DFT results

gamma-CuTi-type AgZr, P = 3 GPa by optB88-vdW → DOS near E$_F$ (about ±0.2 eV) 0.556 states/eV per atom, mean Fermi velocity ⟨v$_F$⟩ 5.087 10⁵ m/s
SiZr$_3$ (Pm-3m), same cell size and shape as Zr$_3$Al by GGA-PBEsol → DOS near E$_F$ (about ±0.2 eV) 1.045 states/eV per atom, mean Fermi velocity ⟨v$_F$⟩ 3.385 10⁵ m/s, orientationally averaged unscreened plasma frequency 4.609 eV, direction-averaged ρλ 9.954 10⁻¹⁶ Ω m²
rock-salt ScSe (Fm-3m) by GGA-PBEsol → DOS near E$_F$ (about ±0.2 eV) 0.590 states/eV per atom, mean Fermi velocity ⟨v$_F$⟩ 6.705 10⁵ m/s, VRH shear modulus G 44.33 GPa, Hill Young's modulus E$_H$ 114.5 GPa, elastic modulus C$_{11}$ 225.0 GPa, elastic modulus C$_{12}$ 25.15 GPa
A15 AuV$_3$ (Pm-3n) by GGA-PBEsol → DOS near E$_F$ (about ±0.2 eV) 1.760 states/eV per atom
CInTi$_2$ (P6$_3$/mmc) by PBE+SOC → DOS near E$_F$ (about ±0.2 eV) 0.310 states/eV per atom
CuO$_3$Zn$_2$ (I4/mmm) by PBEsol+D3(BJ) (remark: doubtful) → DOS near E$_F$ (about ±0.2 eV) 0.477 states/eV per atom
hexagonal close-packed titanium, biaxially strained by -3.6% in the (0001) plane by r²SCAN → DOS near E$_F$ (about ±0.2 eV) 0.894 states/eV per atom, orientationally averaged unscreened plasma frequency 3.725 eV, basal-plane Drude plasma energy ħω_p 3.545 eV, intraband plasma energy for polarisation parallel to the c axis 4.062 eV, direction-averaged ρλ 12.89 10⁻¹⁶ Ω m², bulk resistivity × MFP, basal plane 14.74 10⁻¹⁶ Ω m²; vs expt.: unstrained Ti (P63/mmc): plasma energy = 2.52 eV (Drude fit by eye to infrared optical constants)
Ni$_3$S$_2$Y$_2$ (R-3m), same cell size and shape as Ni$_3$In$_2$S$_2$ by GGA-PBEsol → DOS near E$_F$ (about ±0.2 eV) 0.401 states/eV per atom
Cu$_3$Pd$_3$Sn$_2$ (P-6m2), same cell size and shape as Ni$_3$Cu$_3$Sn$_2$ by r²SCAN → DOS near E$_F$ (about ±0.2 eV) 0.347 states/eV per atom
Si$_3$W$_2$ (I4/mmm) by WC → DOS near E$_F$ (about ±0.2 eV) 0.570 states/eV per atom
Re (Fm-3m) by LDA → DOS near E$_F$ (about ±0.2 eV) 0.838 states/eV per atom, mean Fermi velocity ⟨v$_F$⟩ 7.636 10⁵ m/s, VRH shear modulus G 206.5 GPa, Hill Young's modulus E$_H$ 530.2 GPa, elastic modulus C$_{11}$ 619.4 GPa, elastic modulus C$_{12}$ 303.5 GPa; vs expt.: Re (P63/mmc): shear modulus = 180 GPa (polycrystal); Re (hcp, P63/mmc): Young's modulus = 460 GPa (293 K, in tension)
distrontium nitride (R-3m) by r²SCAN → DOS near E$_F$ (about ±0.2 eV) 0.287 states/eV per atom, mean Fermi velocity ⟨v$_F$⟩ 5.192 10⁵ m/s, orientationally averaged unscreened plasma frequency 2.612 eV, basal-plane Drude plasma energy ħω_p 3.126 eV, intraband plasma energy for polarisation parallel to the c axis 0.956 eV, direction-averaged ρλ 37.39 10⁻¹⁶ Ω m²
ordered Mo$_{0.5}$W$_{0.5}$C (P-6m2) by BLYP → DOS near E$_F$ (about ±0.2 eV) 0.190 states/eV per atom
Hf$_2$N$_3$Ta (P-6m2), same cell size and shape as TaNb$_2$N$_3$ by LDA → DOS near E$_F$ (about ±0.2 eV) 0.510 states/eV per atom
Hg$_3$Zr (Pm-3m) by TPSS → DOS near E$_F$ (about ±0.2 eV) 0.816 states/eV per atom, mean Fermi velocity ⟨v$_F$⟩ 4.089 10⁵ m/s
famatinite Cu$_3$S$_4$Sb (I-42m), P = 4 GPa by GGA-PBE → DOS near E$_F$ (about ±0.2 eV) 0.227 states/eV per atom
Mo2RuCu (P4mm) by GGA-PBEsol → DOS near E$_F$ (about ±0.2 eV) 1.005 states/eV per atom, mean Fermi velocity ⟨v$_F$⟩ 2.567 10⁵ m/s
CrB-type nickel monoboride by GGA-PBEsol → DOS near E$_F$ (about ±0.2 eV) 0.283 states/eV per atom, mean Fermi velocity ⟨v$_F$⟩ 4.780 10⁵ m/s, orientationally averaged unscreened plasma frequency 4.906 eV, direction-averaged ρλ 11.07 10⁻¹⁶ Ω m²
LaIrSi3 (I4mm), -2% biaxial strain in the (001) plane by GGA-PBE → DOS near E$_F$ (about ±0.2 eV) 0.314 states/eV per atom, strain-induced change in total energy 10.41 meV/atom, average in-plane stress (σ$_{xx}$ + σ$_{yy}$)/2 (tensile > 0) -4.676 GPa
HgLuSn (F-43m) by optB88-vdW → DOS near E$_F$ (about ±0.2 eV) 0.625 states/eV per atom, mean Fermi velocity ⟨v$_F$⟩ 5.858 10⁵ m/s
AlIn$_2$N$_2$P (I-4m2) by GGA-PBEsol → DOS near E$_F$ (about ±0.2 eV) 0.081 states/eV per atom
CsCl-type ruthenium monoaluminide by GGA-PBEsol → DOS near E$_F$ (about ±0.2 eV) 0.767 states/eV per atom, mean Fermi velocity ⟨v$_F$⟩ 5.719 10⁵ m/s, orientationally averaged unscreened plasma frequency 7.842 eV, direction-averaged ρλ 5.553 10⁻¹⁶ Ω m²
lanthanum aluminum germanide (I4$_1$md), P = 1.5 GPa by GGA-PBEsol (remark: doubtful) → DOS near E$_F$ (about ±0.2 eV) 0.170 states/eV per atom
CaGaHSn (P3m1), same cell size and shape as CaGaGeH by GGA-PBEsol → DOS near E$_F$ (about ±0.2 eV) 0.026 states/eV per atom